Computed values

When Ag2CuSbO4 [P-1] is calculated with r2SCAN+rVV10, the volume per atom is 14.2 Å3/atom. We ran r2SCAN on Pd₅Ag₂Si₃ [#11] (non-spin-polarized) and found that its density is 9.28 g/cc, its cohesive energy is 4.50 eV atom⁻¹ and its DOS at E_F is 0.178 per eV per atom. We ran r2SCAN on Fe₄Be₂₁B₃ [#166] and found that its density is 3.38 g/cc, its energy above the convex hull of competing phases is 76 meV atom⁻¹, its cohesive energy is 4.22 eV atom⁻¹ and its DOS at E_F is 0.17 per eV per atom. We ran the RPA on the volume (on r2SCAN's orbitals) on Ni2In-type barium hydride and found that its V_RPA is 16.74 Å3/atom. Experiment gives BaH2 (Pnma) a volume of 18.54 Å³/atom (diffraction).